{"formula": "tetragonal Ga₄Te", "sg": "No. 114", "xc": "PET-OMat-S (machine-learned potential)", "remark": "doubtful: it relaxed to a cell whose proportions differ from the given one's by over 8%; without LO-TO splitting", "highest-frequency Γ mode without LO–TO splitting [1/cm]": 190}
{"formula": "LaSe", "sg": "Fm-3m", "case": "on the lattice of LaTe", "xc": "WC", "computed VBM–CBM gap [eV]": 0.0, "experiment": "unstrained LaSe (NaCl type, Fm-3m): band gap 0 eV (a metal, no gap)"}
{"formula": "CrTiN2", "sg": "P4/mmm", "case": "+3.6% uniaxial strain along [001], other dimensions held", "xc": "MACE-MPA-0 (machine-learned potential)", "strain energy [meV atom⁻¹]": 12.79, "stress along the uniaxial loading direction (positive for tension) [GPa]": 11.62}
{"formula": "GaAlNP", "sg": "P3m1", "xc": "PBE", "frequency of the lowest Γ-point optical mode (negative values denote imaginary frequencies) [1/cm]": 119.8}
{"formula": "tetragonal BaPbTi₂O₆", "sg": "No. 99", "xc": "MS2", "remark": "doubtful", "reciprocal of the direction-averaged inverse hole effective mass [m_e]": 0.854}
{"formula": "orthorhombic ditantalum pentoxide", "sg": "No. 59", "case": "+0.5% equibiaxial strain in (001)", "xc": "PBE", "unit cell dimension a [Å]": 3.889, "b-axis length [Å]": 13.19, "c [Å]": 3.896, "density ρ [g/cm3]": 7.343, "average nearest-neighbor distance [Å]": 1.935, "min. Ta–1NN distance [Å]": 1.900, "experiment": "unstrained Ta2O5 (rhombic): density 8.2 g/cm³"}
{"formula": "Cu2GaAlS4", "sg": "I-4", "case": "+0.75% biaxial strain in the (001) plane", "xc": "vdW-DF2", "electron effective mass [m_e]": 0.17}
{"formula": "tungsten(IV) telluride", "case": "two-dimensional crystal, biaxial strain ε∥ = -1%", "xc": "optB86b-vdW", "strain energy [meV atom⁻¹]": 2.603, "avg. in-plane σ2D (tension > 0) [N/m]": -1.153}
{"formula": "monoclinic AuCr₂RuO₄", "sg": "No. 12", "xc": "PBE", "remark": "not the ground state", "density ρ [g/cm3]": 8.261, "average nearest-neighbor distance [Å]": 2.005, "unit cell dimension a [Å]": 12.41, "b-axis length [Å]": 2.953, "c [Å]": 5.160, "β (conventional cell) [degrees]": 97.93}
{"formula": "TaP", "sg": "P-62m", "xc": "r²SCAN", "N(E) within ~0.2 eV of EF [states/eV per atom]": 0.324}
{"formula": "wurtzite AlN", "sg": "P63mc", "case": "+1.5% biaxial strain in the (0001) plane, other dimensions held", "xc": "PBEsol", "frequency of the lowest Γ-point optical mode (negative values denote imaginary frequencies) [1/cm]": 238.6, "average high-frequency dielectric constant": 4.633, "directionally averaged long-wavelength refractive index": 2.152, "optical birefringence (extraordinary minus ordinary)": 0.048, "experiment": "unstrained AlN (P63mc): electronic permittivity 4.6, refractive index 2.1"}
{"formula": "monoclinic CuIn₂Al₃O₈", "sg": "No. 8", "xc": "SevenNet-l3i5 (machine-learned potential)", "compression modulus [GPa]": 147}
{"formula": "B2 AlRh", "sg": "Pm-3m", "case": "on the lattice of MnRh", "xc": "PBE", "compression modulus [GPa]": 169}
{"formula": "monoclinic Na₄Ag₂Fe₃O₆", "sg": "No. 15", "xc": "PBE+U", "maximum spin magnetic moment on a single atom [μ_B]": 3.680}
{"formula": "rhombohedral In₂GaAl₂P₅", "sg": "No. 160", "case": "ε = +3.6% along [11̄00], all other strain components zero", "xc": "HSE06", "computed direct band gap [eV]": 1.695}
{"formula": "ZnTlGaO4", "sg": "R3m", "xc": "PW91", "remark": "doubtful: the gap is so narrow that the bands may be inverted", "electron effective mass [m_e]": 0.10}
{"formula": "monoclinic InGaAl₂N₄", "sg": "No. 8", "case": "-1.6% equibiaxial strain in (001)", "xc": "PBE", "longest Al bond length in the first coordination shell [Å]": 1.962, "relative change in the (001) interplanar spacing [%]": 1.214}
{"formula": "SnGeSb₄Te₈", "case": "two-dimensional crystal, biaxial strain ε∥ = +1%", "xc": "LDA", "electron effective mass [m_e]": 0.10}
{"formula": "LiSrN", "sg": "P42/mmc", "xc": "PBE", "compression modulus [GPa]": 55}
{"formula": "tetragonal MgPbO₂", "sg": "No. 99", "xc": "vdW-DF-cx", "remark": "doubtful", "reciprocal of the direction-averaged inverse hole effective mass [m_e]": 0.991}
{"formula": "trigonal AgIn", "sg": "No. 164", "case": "+2% equibiaxial strain in (0001)", "xc": "AM05", "remark": "doubtful: the k-mesh, or the interpolation on it, may be too coarse", "N(E) within ~0.2 eV of EF [states/eV per atom]": 0.387, "avg. Fermi velocity vF [10⁵ m/s]": 8.968}
{"formula": "trigonal PdMoTe₄", "sg": "No. 164", "xc": "rev-vdW-DF2", "unit cell dimension a [Å]": 3.831, "c [Å]": 11.95, "density ρ [g/cm3]": 7.792, "average nearest-neighbor distance [Å]": 2.726, "min. Mo–1NN distance [Å]": 2.777, "longest Mo bond length in the first coordination shell [Å]": 2.777}
{"formula": "cubic europium monotelluride", "sg": "No. 225", "xc": "PET-OMat-S (machine-learned potential)", "volume per atom [Å^3/atom]": 35, "experiment": "volume 35.68 Å³/atom (diffraction)"}
{"formula": "tetragonal InZn₄As₃", "sg": "No. 123", "xc": "PBEsol", "computed VBM–CBM gap [eV]": 0.0}